DFT results

| Formula | Space group | System | Functional | Remark | Average volume per atom [Å^3/atom] | experiment |
|---|---|---|---|---|---|---|
| C2N2 | Pbca | at a pressure of 3 GPa | rVV10 | - | 13.2 | - |
| Sc3Pd2Ni | P4/mmm | -3% uniaxial strain along [110] | r2SCAN+SOC | - | 16.9 | - |
| Ni8AgAu | P2/m | - | EAM (force field) | - | 12.4 | - |
| HfTa2N | P4/nmm | at a pressure of 2 GPa | PET-OMat-S (machine-learned potential) | - | 15.1 | - |
| PdCu4 | I4/m | - | OFR2 | - | 12.1 | PdCu4 (P42/m): volume = 12.44 Å³/atom (diffraction) |
| TiSnTaSe6 | P3m1 | under biaxial strain of +2% in the (10-10) plane | r2SCAN+D3(BJ) | - | 24.2 | - |
| Ti2InS | R3m | - | r2SCAN+SOC | - | 17.7 | - |
| PdIn | Pm-3m | under biaxial strain of -2% in the (111) plane | TM | - | 16.8 | - |
| HfGeO4 | I41/a | +1.2% biaxial strain in the (001) plane | r2SCAN | - | 10.5 | unstrained HfGeO4 (I41/a): volume = 10.34 Å³/atom (diffraction) |
| NbVB8 | C2/m | at a pressure of 6 GPa | HISS | - | 8.1 | - |
| TiNb | Fd-3m | - | r2SCAN | - | 17.6 | - |
| Li5VO5 | C2/m | - | CAM-B3LYP | - | 8.6 | - |
| CdHgZn2S4 | Cm | -1.5% strain applied along the [010] axis | MACE-MPA-0+D3(BJ) (machine-learned potential) | - | 22.3 | - |
| Ta2MoCu6Al3 | Cmmm | - | PBEsol | - | 13.4 | - |
| Co2Pt2Al | C2/m | - | PBEsol | - | 12.9 | - |
| Ag2SnSSe2 | Cmc21 | - | HISS | - | 26.6 | - |
| TiWCN | I41md | - | vdW-DF2 | - | 10.8 | - |
| RbLiBr2 | P4/nmm | - | WC | - | 30.4 | RbLiBr2 (Cmcm): volume = 31.56 Å³/atom (diffraction) |
| Zr2MoAu | Fm-3m | - | HISS | - | 18.9 | - |
| Cd2HgS3 | P-4m2 | - | r2SCAN | - | 25.6 | - |
| SrNiSeO6 | P312 | at a pressure of 6 GPa | LDA | - | 11.3 | - |
| Ga2AlPSb2 | P3m1 | -0.75% strain applied along the [1-100] axis | PET-OMat-S (machine-learned potential) | - | 26.9 | - |
| La2PtAg3 | Pmm2 | - | r2SCAN+rVV10 | - | 23.7 | - |
| shcherbinaite (V2O5) | - | +3% strain applied along the [010] axis | HSE06 | doubtful: it relaxed to a cell whose proportions differ from the given one's by over 8% | 13.6 | unstrained V2O5 (Pmmn): volume = 12.80 Å³/atom (292 K, diffraction) |
| Na6H4IBr | C2/m | - | PBEsol | - | 19.6 | - |
| ZrPtCuAl | F-43m | - | r2SCAN | - | 15.9 | - |
| K2NaLiSSe | Pmm2 | under biaxial strain of -1% in the (100) plane | r2SCAN+D3(BJ) | - | 24.3 | - |
| Ag2Ni3Zn | P4/mmm | - | PET-OMat-S (machine-learned potential) | - | 13.4 | - |
| Rb2NbO3F | I4mm | - | SevenNet-0 (machine-learned potential) | - | 17.3 | - |
| Fe5In | P-3m1 | - | PET-OMat-S (machine-learned potential) | - | 13.1 | - |
| PbSi6C2Ge5 | R3m | - | LDA | - | 18.5 | - |
| In3Ga2P2Sb3 | R3m | -1% strain applied along the [0001] axis | PBEsol | - | 28.4 | - |